Relaxed structures from a DFT study of interstitial Ta in NbO2 (I41/a)

They can include metastable forms and reference structures, such as a clean host or a free molecule. Learned potentials proposed many of the starting structures, and made any amorphous part.

A periodic cell (32 Nb, 64 O and 1 Ta atoms, charge +3), relaxed in r2SCAN with forces of up to 0.20 eV/Å left:
97
Lattice="-6.8629 -6.8629 -2.9952 -6.8629 6.8629 -2.9952 0 0 -11.981" pbc="T T T"
O -12.019 0.131 -16.425
Nb -8.687 -2.057 -15.004
O -10.604 -1.757 -14.947
O -6.682 5.054 -14.889
O -10.092 1.593 -14.831
Nb -8.54 -5.015 -13.697
Nb -5.108 -1.615 -13.57
Nb -8.511 1.524 -13.619
Nb -5.127 5.037 -13.61
O -5.059 -3.592 -13.471
O -8.555 -0.399 -13.525
O -5.186 0.39 -13.472
O -5.158 3.016 -13.453
O -8.571 3.686 -13.53
O -12.177 0.461 -13.37
O -8.54 -3.059 -13.294
Nb -12.009 -1.639 -13.335
Nb -8.445 5.184 -12.284
Nb -5.222 -5.148 -12.182
Nb -1.861 -1.704 -12.113
O -7.181 -5.151 -11.991
O -6.491 -1.666 -11.982
O -10.491 -1.634 -12.008
O -7.183 1.713 -12.034
O -3.296 1.688 -12.043
O -9.904 1.775 -12.032
O -3.789 -1.605 -11.895
O -6.486 5.113 -11.946
Nb -8.44 -1.656 -11.785
Nb -5.237 1.696 -11.721
O -8.604 3.793 -10.754
O -5.063 -3.709 -10.706
Nb -11.996 -1.605 -10.6
O -1.592 -0.202 -10.59
O -12.198 0.5 -10.571
O -8.658 -3.195 -10.523
O -8.594 -0.146 -10.483
O -5.061 3.15 -10.455
O -5.173 0.268 -10.417
Nb -5.145 -1.781 -10.254
Nb -8.551 1.861 -10.306
Nb -8.728 -1.68 -9.113
O -3.032 1.622 -9.062
O -6.945 1.754 -9.07
Ta -6.852 -6.845 -8.991
O -7 -4.731 -9.031
Nb -4.894 -4.637 -8.966
O -10.175 1.636 -9.047
Nb -8.801 4.687 -9.014
O -6.692 4.761 -8.959
O -6.742 -1.696 -8.904
O -10.682 -1.607 -8.924
O -3.515 -1.57 -8.937
Nb -4.967 1.716 -8.799
Nb -5.136 -1.807 -7.672
Nb -8.543 1.839 -7.728
O -8.565 -0.195 -7.567
O -8.636 -3.134 -7.516
O -1.495 -0.462 -7.411
O -12.075 0.207 -7.422
O -5.12 0.201 -7.438
Nb -1.7 1.638 -7.397
O -5.044 3.238 -7.421
O -8.658 3.764 -7.269
O -5.108 -3.743 -7.226
Nb -8.442 -1.646 -6.267
O -9.92 1.631 -6.129
Nb -5.27 1.71 -6.127
O -7.195 -5.129 -6.036
O -10.486 -1.738 -5.975
O -6.526 -1.693 -5.954
O -7.22 1.703 -5.968
O -3.212 1.664 -5.953
O -6.51 5.153 -5.999
O -3.792 -1.743 -5.944
Nb -11.859 1.685 -5.833
Nb -8.463 5.152 -5.76
Nb -5.253 -5.175 -5.733
O -8.568 -3.042 -4.743
O -1.509 -0.442 -4.599
Nb -1.682 1.663 -4.639
O -5.105 -3.691 -4.451
O -8.618 -0.427 -4.498
O -5.172 0.332 -4.465
O -5.132 3.088 -4.47
O -8.671 3.594 -4.49
Nb -8.68 1.518 -4.434
Nb -8.571 -4.997 -4.324
Nb -5.171 -1.658 -4.336
Nb -5.177 5.078 -4.332
O -6.961 -5.067 -3.093
O -3.608 -1.542 -3.072
O -7.102 1.675 -3.105
Nb -5.02 1.717 -2.986
O -3.103 1.652 -3.044
O -6.674 -1.703 -2.946
O -1.652 -0.161 -1.484

A periodic cell (32 Nb, 64 O and 1 Ta atoms, charge +1), relaxed in r2SCAN with forces of up to 0.11 eV/Å left:
97
Lattice="-6.8629 -6.8629 -2.9952 -6.8629 6.8629 -2.9952 0 0 -11.981" pbc="T T T"
Nb -12.026 -1.577 -16.6
O -12.233 0.524 -16.548
Nb -8.755 -1.67 -15.098
O -10.227 1.61 -15.053
Ta -6.887 -6.811 -14.959
O -7.027 -4.699 -14.988
Nb -8.828 4.692 -14.989
O -6.765 -1.704 -14.898
O -10.708 -1.623 -14.92
O -7 1.792 -14.949
Nb -5.165 -1.778 -13.659
Nb -8.61 1.85 -13.708
O -8.611 -0.192 -13.554
O -8.679 -3.122 -13.499
O -5.178 0.269 -13.483
O -5.035 3.253 -13.485
O -12.125 0.172 -13.418
O -8.612 3.77 -13.258
O -5.138 -3.719 -13.201
Nb -8.465 -1.636 -12.242
Nb -5.3 1.771 -12.201
O -9.946 1.637 -12.066
O -7.234 -5.105 -12.009
O -10.53 -1.696 -11.974
O -7.227 1.716 -11.976
O -3.232 1.69 -11.973
O -6.513 5.13 -12.003
O -6.568 -1.685 -11.94
O -3.806 -1.739 -11.941
Nb -11.891 1.657 -11.846
Nb -5.292 -5.169 -11.678
Nb -8.478 5.159 -11.736
O -8.662 -3.041 -10.743
O -5.161 0.364 -10.704
O -1.537 -0.433 -10.576
Nb -1.72 1.679 -10.612
O -8.619 -0.418 -10.487
O -5.158 3.008 -10.472
O -8.636 3.593 -10.464
O -5.127 -3.685 -10.419
O -12.05 0.128 -10.45
Nb -8.651 1.535 -10.395
Nb -8.613 -4.985 -10.301
Nb -5.189 -1.594 -10.277
Nb -5.209 4.962 -10.324
O -6.997 -5.071 -9.072
O -3.555 -1.61 -9.073
Nb -8.713 -2.055 -9.013
O -10.648 -1.73 -8.962
Nb -5.054 1.36 -8.98
O -7.08 1.627 -9.048
O -3.136 1.579 -9.002
O -6.748 -1.813 -8.94
O -10.127 1.59 -8.886
O -6.702 5.065 -8.884
Nb -8.571 -4.992 -7.71
Nb -5.136 -1.579 -7.658
Nb -8.558 1.542 -7.632
Nb -5.146 4.927 -7.623
O -5.065 -3.625 -7.515
O -8.572 -0.385 -7.531
O -1.649 -0.157 -7.451
O -5.161 2.98 -7.523
O -8.602 3.686 -7.526
O -12.216 0.512 -7.365
O -8.671 -3.048 -7.278
Nb -12.032 -1.575 -7.349
O -5.21 0.371 -7.265
Nb -8.469 5.2 -6.295
Nb -5.265 -5.147 -6.221
Nb -1.884 -1.701 -6.106
O -7.211 -5.122 -5.998
O -6.531 -1.712 -6.008
O -10.511 -1.541 -6.009
O -3.325 1.725 -6.023
O -9.941 1.773 -6.021
O -7.225 1.768 -6.026
O -6.517 5.136 -5.96
O -3.799 -1.631 -5.924
Nb -8.446 -1.646 -5.786
Nb -5.292 1.76 -5.73
O -8.637 3.812 -4.757
O -5.079 -3.715 -4.716
O -1.64 -0.182 -4.597
O -8.679 -3.179 -4.526
O -8.569 -0.128 -4.475
O -5.228 0.249 -4.436
O -5.063 3.26 -4.434
Nb -5.173 -1.779 -4.285
Nb -8.587 1.879 -4.305
Nb -4.925 -4.604 -2.964
O -3.044 1.6 -3.012
Nb -4.982 1.749 -3.004
O -6.713 4.804 -2.983
O -3.544 -1.549 -2.943
O -1.511 -0.448 -1.419
Nb -1.706 1.655 -1.384

A periodic cell (32 Nb, 64 O and 1 Ta atoms, charge +3), relaxed in HSE06:
97
Lattice="-6.8629 -6.8629 -2.9952 -6.8629 6.8629 -2.9952 0 0 -11.981" pbc="T T T"
O -11.993 0.156 -16.435
Nb -8.716 -2.081 -14.992
O -10.597 -1.786 -14.957
O -7.09 1.684 -15.02
O -10.103 1.636 -14.899
Nb -8.567 -5.007 -13.712
Nb -5.145 -1.617 -13.619
Nb -8.549 1.505 -13.649
Nb -5.136 5.044 -13.649
O -5.104 -3.612 -13.452
O -8.58 -0.379 -13.516
O -5.174 0.381 -13.501
O -5.139 3.02 -13.508
O -8.543 3.76 -13.498
O -12.17 0.43 -13.38
O -8.564 -3.058 -13.298
Nb -12.023 -1.652 -13.323
Nb -8.436 5.188 -12.259
Nb -5.276 -5.143 -12.184
Nb -1.883 -1.7 -12.138
O -7.183 -5.152 -11.987
O -10.518 -1.666 -11.997
O -6.516 -1.661 -11.975
O -3.779 -1.637 -11.956
O -7.165 1.712 -12.045
O -3.305 1.691 -12.038
O -9.934 1.826 -12.019
O -6.487 5.124 -11.966
Nb -8.423 -1.661 -11.777
Nb -5.266 1.688 -11.753
O -5.082 -3.714 -10.7
O -8.59 3.796 -10.715
Nb -12.005 -1.623 -10.623
O -1.612 -0.25 -10.561
O -12.193 0.496 -10.568
O -8.634 -3.185 -10.517
O -8.614 -0.147 -10.485
O -5.171 0.313 -10.45
O -5.11 3.095 -10.495
Nb -5.133 -1.789 -10.261
Nb -8.55 1.861 -10.266
Nb -8.72 -1.674 -9.165
Ta -6.85 -6.847 -8.987
O -7.012 -4.74 -9.023
Nb -4.893 -4.625 -8.982
O -6.723 -1.697 -8.952
O -10.66 -1.636 -8.956
O -3.508 -1.59 -8.953
O -10.187 1.648 -9.04
O -6.974 1.746 -9.011
O -3.067 1.654 -9.026
Nb -8.798 4.673 -8.992
O -6.683 4.77 -8.972
Nb -4.981 1.711 -8.761
Nb -5.134 -1.812 -7.711
Nb -8.573 1.838 -7.713
Nb -8.526 -5.186 -7.648
O -8.596 -3.07 -7.477
O -8.566 -0.248 -7.527
O -5.104 0.2 -7.453
O -1.503 -0.451 -7.404
O -12.057 0.249 -7.446
Nb -1.702 1.651 -7.365
O -5.08 3.22 -7.428
O -5.11 -3.744 -7.26
O -8.626 3.763 -7.27
Nb -8.405 -1.636 -6.226
O -9.958 1.667 -6.06
Nb -5.285 1.701 -6.141
O -7.177 -5.122 -6.022
O -3.767 -1.786 -5.952
O -10.496 -1.716 -5.986
O -6.526 -1.689 -5.956
O -7.182 1.686 -5.976
O -3.19 1.694 -5.95
O -6.504 5.161 -5.98
Nb -5.262 -5.182 -5.764
Nb -11.86 1.695 -5.823
Nb -8.426 5.148 -5.751
O -8.589 -3.037 -4.717
O -1.519 -0.409 -4.591
O -5.133 -3.723 -4.491
O -8.592 -0.414 -4.525
O -8.604 3.619 -4.498
O -5.144 0.315 -4.435
Nb -8.613 1.517 -4.358
O -5.13 3.084 -4.437
Nb -8.568 -4.991 -4.28
Nb -5.153 -1.677 -4.319
Nb -5.143 5.092 -4.328
O -6.97 -5.079 -3.059
O -6.674 -1.747 -2.983
O -3.62 -1.62 -3.025
Nb -4.972 1.717 -3.011
O -3.098 1.676 -3.03
O -6.652 5.097 -2.967
O -1.677 -0.177 -1.479

A periodic cell (32 Nb, 64 O and 1 Ta atoms, charge +1), relaxed in HSE06 with forces of up to 0.11 eV/Å left:
97
Lattice="-6.8629 -6.8629 -2.9952 -6.8629 6.8629 -2.9952 0 0 -11.981" pbc="T T T"
Nb -12.043 -1.595 -16.61
O -12.224 0.507 -16.553
Nb -8.751 -1.663 -15.152
Ta -6.895 -6.808 -14.959
O -7.039 -4.706 -14.994
O -10.686 -1.652 -14.96
O -10.239 1.646 -15.029
Nb -8.827 4.683 -14.971
O -7.021 1.773 -14.949
Nb -5.161 -1.789 -13.696
Nb -8.621 1.845 -13.71
O -8.641 -3.062 -13.469
O -8.608 -0.244 -13.521
O -12.098 0.224 -13.456
O -5.16 0.279 -13.476
O -5.1 3.216 -13.458
O -8.607 3.762 -13.264
O -5.147 -3.722 -13.243
Nb -8.439 -1.629 -12.209
Nb -5.311 1.751 -12.205
O -7.225 -5.105 -12
O -10.542 -1.698 -11.985
O -9.962 1.664 -12.017
O -7.197 1.699 -11.991
O -3.206 1.712 -11.983
O -6.526 5.147 -11.984
O -3.782 -1.781 -11.947
O -6.576 -1.68 -11.949
Nb -11.887 1.66 -11.822
Nb -5.304 -5.166 -11.696
Nb -8.471 5.152 -11.727
O -8.659 -3.037 -10.72
O -5.144 0.366 -10.687
O -1.55 -0.409 -10.578
Nb -1.706 1.687 -10.636
O -8.611 -0.399 -10.518
O -5.161 3.015 -10.503
O -8.583 3.61 -10.47
O -5.164 -3.728 -10.445
O -12.021 0.153 -10.442
Nb -8.611 -4.986 -10.267
Nb -5.174 -1.587 -10.257
Nb -8.616 1.534 -10.343
Nb -5.178 4.947 -10.324
O -7.008 -5.095 -9.034
Nb -8.724 -2.07 -9.005
O -10.627 -1.757 -8.957
O -6.763 -1.781 -8.97
O -3.553 -1.643 -9.039
Nb -5.029 1.354 -8.982
O -7.074 1.626 -9.01
O -3.155 1.596 -9.005
O -6.666 5.097 -8.952
O -10.111 1.64 -8.931
Nb -8.587 -4.983 -7.724
Nb -5.163 -1.57 -7.697
Nb -5.153 4.92 -7.657
Nb -8.572 1.53 -7.644
O -5.112 -3.642 -7.514
O -8.607 -0.347 -7.505
O -5.162 3.003 -7.506
O -8.556 3.752 -7.491
O -1.679 -0.175 -7.445
O -12.202 0.478 -7.375
O -8.641 -3.043 -7.295
Nb -12.036 -1.595 -7.33
O -5.192 0.373 -7.29
Nb -8.453 5.206 -6.262
Nb -5.299 -5.141 -6.224
Nb -1.901 -1.701 -6.124
O -7.203 -5.129 -6.006
O -6.553 -1.689 -5.988
O -3.78 -1.664 -5.965
O -10.544 -1.609 -5.986
O -7.208 1.747 -6.011
O -3.328 1.724 -6.006
O -9.965 1.835 -6.02
O -6.522 5.15 -5.97
Nb -8.434 -1.649 -5.781
Nb -5.301 1.74 -5.731
O -5.094 -3.72 -4.708
O -8.618 3.812 -4.716
O -1.65 -0.232 -4.563
O -8.652 -3.169 -4.523
O -8.623 -0.131 -4.483
O -5.12 3.233 -4.47
O -5.207 0.254 -4.447
Nb -5.158 -1.789 -4.273
Nb -8.598 1.879 -4.268
Nb -4.931 -4.607 -2.979
O -6.751 -1.696 -2.953
O -3.532 -1.582 -2.953
Nb -4.992 1.741 -3.015
O -3.074 1.654 -3.001
O -6.706 4.812 -2.987
O -1.522 -0.435 -1.417
Nb -1.707 1.666 -1.365

A periodic cell (32 Nb, 64 O and 1 Ta atoms, charge +3), relaxed in DD-RSH-CAM with forces of up to 0.12 eV/Å left:
97
Lattice="-6.8629 -6.8629 -2.9952 -6.8629 6.8629 -2.9952 0 0 -11.981" pbc="T T T"
O -11.99 0.161 -16.434
Nb -8.716 -2.071 -14.989
O -10.594 -1.789 -14.958
O -7.1 1.684 -15.014
O -10.097 1.643 -14.894
Nb -8.566 -5.013 -13.706
Nb -5.137 5.05 -13.651
Nb -5.146 -1.619 -13.621
Nb -8.548 1.504 -13.646
O -5.113 -3.615 -13.45
O -8.582 -0.375 -13.512
O -5.168 0.38 -13.508
O -5.14 3.02 -13.517
O -8.537 3.772 -13.492
O -12.174 0.425 -13.38
O -8.563 -3.056 -13.306
Nb -12.021 -1.66 -13.324
Nb -5.273 -5.142 -12.184
Nb -8.437 5.185 -12.25
Nb -1.88 -1.699 -12.137
O -7.178 -5.152 -11.985
O -10.523 -1.676 -11.998
O -6.521 -1.66 -11.975
O -3.774 -1.646 -11.962
O -7.161 1.706 -12.047
O -3.299 1.7 -12.035
O -9.936 1.83 -12.019
O -6.487 5.126 -11.968
Nb -8.424 -1.662 -11.778
Nb -5.264 1.687 -11.763
O -5.086 -3.716 -10.694
O -8.589 3.793 -10.702
Nb -12.004 -1.636 -10.622
O -1.619 -0.26 -10.552
O -12.196 0.492 -10.569
O -8.624 -3.18 -10.514
O -8.617 -0.154 -10.483
O -5.166 0.318 -10.459
O -5.12 3.086 -10.501
Nb -5.131 -1.787 -10.267
Nb -8.551 1.853 -10.263
Nb -8.716 -1.674 -9.161
Ta -6.849 -6.848 -8.987
O -7.012 -4.752 -9.019
Nb -4.892 -4.631 -8.984
O -6.716 -1.696 -8.956
O -10.656 -1.646 -8.959
O -3.512 -1.602 -8.953
O -10.184 1.657 -9.038
O -6.982 1.741 -9.009
O -3.072 1.663 -9.021
Nb -8.799 4.678 -8.99
O -6.681 4.779 -8.974
Nb -4.986 1.708 -8.767
Nb -5.134 -1.807 -7.714
Nb -8.575 1.833 -7.706
Nb -8.528 -5.179 -7.646
O -8.588 -3.064 -7.471
O -8.566 -0.257 -7.52
O -5.099 0.205 -7.458
O -12.052 0.254 -7.457
O -1.498 -0.447 -7.4
Nb -1.703 1.662 -7.364
O -5.089 3.21 -7.434
O -5.109 -3.743 -7.272
O -8.62 3.762 -7.276
Nb -8.406 -1.637 -6.216
O -9.963 1.673 -6.058
Nb -5.284 1.698 -6.139
O -7.176 -5.122 -6.021
O -3.764 -1.792 -5.951
O -10.502 -1.718 -5.986
O -6.531 -1.686 -5.956
O -7.176 1.684 -5.973
O -6.506 5.16 -5.978
O -3.186 1.702 -5.948
Nb -5.262 -5.178 -5.772
Nb -11.865 1.697 -5.828
Nb -8.426 5.147 -5.753
O -8.587 -3.034 -4.703
O -1.514 -0.402 -4.593
O -5.14 -3.725 -4.498
O -8.595 -0.406 -4.529
O -8.599 3.625 -4.498
O -5.142 0.313 -4.43
Nb -8.614 1.521 -4.357
O -5.133 3.088 -4.433
Nb -8.569 -4.998 -4.278
Nb -5.152 -1.679 -4.321
Nb -5.143 5.1 -4.331
O -6.976 -5.085 -3.06
O -6.668 -1.745 -2.986
O -3.625 -1.631 -3.027
Nb -4.971 1.721 -3.018
O -3.102 1.684 -3.03
O -6.646 5.105 -2.968
O -1.685 -0.182 -1.479

A periodic cell (32 Nb, 64 O and 1 Ta atoms, charge +1), relaxed in DD-RSH-CAM with forces of up to 0.15 eV/Å left:
97
Lattice="-6.8629 -6.8629 -2.9952 -6.8629 6.8629 -2.9952 0 0 -11.981" pbc="T T T"
Nb -12.043 -1.61 -16.609
O -12.227 0.5 -16.556
Nb -8.746 -1.663 -15.147
Ta -6.895 -6.81 -14.96
O -7.038 -4.718 -14.994
O -10.68 -1.662 -14.965
O -10.236 1.655 -15.029
Nb -8.827 4.686 -14.971
O -7.028 1.766 -14.948
Nb -5.16 -1.785 -13.699
Nb -8.621 1.84 -13.706
O -8.632 -3.057 -13.464
O -8.609 -0.252 -13.515
O -12.093 0.233 -13.465
O -5.157 0.282 -13.475
O -5.114 3.207 -13.454
O -5.145 -3.723 -13.256
O -8.608 3.761 -13.271
Nb -8.441 -1.631 -12.2
Nb -5.312 1.745 -12.198
O -7.222 -5.106 -12.001
O -10.55 -1.701 -11.985
O -6.581 -1.676 -11.951
O -9.967 1.669 -12.013
O -7.193 1.697 -11.99
O -3.201 1.72 -11.982
O -6.529 5.149 -11.983
O -3.779 -1.787 -11.947
Nb -11.89 1.662 -11.824
Nb -5.302 -5.165 -11.705
Nb -8.474 5.15 -11.731
O -8.654 -3.034 -10.707
O -5.143 0.37 -10.676
O -1.545 -0.405 -10.581
Nb -1.706 1.693 -10.636
O -5.171 -3.735 -10.451
O -8.614 -0.391 -10.521
O -5.165 3.023 -10.505
O -8.58 3.616 -10.473
O -12.017 0.162 -10.441
Nb -8.609 -4.992 -10.266
Nb -5.173 -1.592 -10.259
Nb -8.617 1.539 -10.342
Nb -5.178 4.954 -10.329
O -7.014 -5.101 -9.032
Nb -8.722 -2.059 -9.002
O -10.624 -1.765 -8.957
O -6.758 -1.774 -8.974
O -3.558 -1.645 -9.04
Nb -5.027 1.372 -8.983
O -7.081 1.624 -9.006
O -3.159 1.602 -9.007
O -6.66 5.105 -8.953
O -10.106 1.647 -8.928
Nb -8.586 -4.989 -7.718
Nb -5.165 -1.574 -7.697
Nb -5.154 4.927 -7.658
Nb -8.572 1.532 -7.642
O -5.121 -3.646 -7.514
O -8.611 -0.341 -7.5
O -5.164 3.011 -7.507
O -8.551 3.761 -7.485
O -1.686 -0.181 -7.446
O -12.207 0.467 -7.376
O -8.631 -3.041 -7.303
Nb -12.036 -1.61 -7.331
O -5.183 0.377 -7.303
Nb -8.454 5.203 -6.253
Nb -5.297 -5.139 -6.221
Nb -1.898 -1.7 -6.121
O -7.199 -5.13 -6.005
O -6.559 -1.682 -5.986
O -3.774 -1.67 -5.971
O -10.55 -1.626 -5.987
O -7.202 1.739 -6.011
O -3.322 1.734 -6.005
O -9.966 1.839 -6.022
O -6.523 5.15 -5.971
Nb -8.436 -1.65 -5.783
Nb -5.297 1.735 -5.742
O -5.098 -3.72 -4.701
O -8.616 3.809 -4.706
O -1.657 -0.24 -4.555
O -8.64 -3.164 -4.521
O -8.629 -0.139 -4.481
O -5.198 0.259 -4.451
O -5.134 3.221 -4.475
Nb -5.155 -1.784 -4.278
Nb -8.598 1.871 -4.268
Nb -4.93 -4.613 -2.982
O -6.743 -1.693 -2.957
O -3.534 -1.594 -2.952
Nb -4.997 1.738 -3.011
O -3.082 1.668 -2.997
O -6.707 4.82 -2.987
O -1.519 -0.431 -1.415
Nb -1.708 1.677 -1.365

A periodic cell (32 Nb and 64 O atoms), relaxed in DD-RSH-CAM with forces of up to 0.15 eV/Å left:
96
Lattice="-6.8629 -6.8629 -2.9952 -6.8629 6.8629 -2.9952 0 0 -11.981" pbc="T T T"
O -11.98 0.201 -16.498
O -7.015 -5.072 -14.997
Nb -8.699 -2.057 -14.99
O -10.571 -1.808 -14.959
O -7.093 1.761 -14.976
O -10.086 1.692 -14.911
Nb -8.579 -4.991 -13.698
Nb -5.132 -1.529 -13.659
Nb -5.124 5.031 -13.716
Nb -8.569 1.511 -13.615
O -8.58 -0.365 -13.486
O -12.007 0.288 -13.457
O -5.174 0.41 -13.475
O -8.581 3.764 -13.462
O -5.123 -3.576 -13.437
O -8.537 -3.052 -13.297
Nb -12 -1.589 -13.336
O -5.176 3.043 -13.312
Nb -5.277 -5.14 -12.176
Nb -8.406 5.198 -12.238
Nb -1.855 -1.7 -12.142
O -7.172 -5.183 -11.977
O -10.482 -1.71 -12.01
O -6.52 -1.656 -11.989
O -3.791 -1.667 -11.959
O -10.012 1.715 -11.988
O -7.201 1.703 -12.004
O -3.317 1.696 -11.993
O -6.53 5.155 -11.97
Nb -11.887 1.695 -11.76
Nb -8.421 -1.692 -11.747
Nb -5.281 1.661 -11.749
O -8.597 3.829 -10.7
O -5.157 -3.773 -10.47
O -8.559 -3.239 -10.493
O -1.699 -0.251 -10.518
O -5.154 3.108 -10.491
Nb -5.147 -1.89 -10.355
O -8.589 -0.173 -10.448
O -5.184 0.267 -10.441
O -12.051 0.186 -10.334
Nb -8.584 1.875 -10.26
Nb -8.757 -1.71 -9.14
O -7.056 -5.168 -9.015
O -10.632 -1.723 -8.96
O -6.656 -1.715 -8.989
O -3.624 -1.697 -9.015
O -10.168 1.718 -8.987
O -3.096 1.7 -9.009
O -6.986 1.773 -9.016
Nb -8.719 4.801 -9.004
O -6.674 5.077 -9.002
Nb -5.002 1.694 -8.835
Nb -5.136 -1.763 -7.72
Nb -8.587 1.869 -7.722
Nb -5.148 5.142 -7.682
O -8.523 -0.254 -7.569
O -8.516 -3.087 -7.505
O -1.71 -0.405 -7.528
O -5.107 0.185 -7.412
O -12.039 0.314 -7.417
O -5.139 3.186 -7.381
O -5.186 -3.655 -7.336
Nb -1.707 1.521 -7.337
O -8.573 3.811 -7.312
Nb -8.437 -1.654 -6.251
Nb -5.321 1.665 -6.11
Nb -5.301 -5.164 -5.984
O -7.229 -5.148 -6.014
O -3.711 -1.766 -5.981
O -10.402 -1.674 -5.992
O -6.526 -1.648 -5.967
O -9.938 1.704 -6.015
O -7.206 1.673 -5.993
O -3.2 1.697 -5.976
O -6.555 5.156 -5.985
Nb -11.863 1.747 -5.835
Nb -8.428 5.173 -5.754
O -8.54 -3.026 -4.7
Nb -1.711 1.505 -4.646
O -5.177 3.086 -4.646
O -5.145 -3.701 -4.467
O -8.565 -0.388 -4.491
O -1.705 -0.359 -4.527
O -5.145 0.375 -4.464
O -8.609 3.634 -4.497
Nb -8.591 -4.98 -4.265
Nb -5.153 -1.656 -4.348
Nb -8.607 1.523 -4.335
Nb -5.158 5.134 -4.284
O -6.664 -1.726 -2.986
O -3.633 -1.643 -3.037
O -3.138 1.807 -3.027
Nb -5.017 2.043 -2.995
O -6.727 5.123 -2.94
O -1.74 -0.158 -1.468
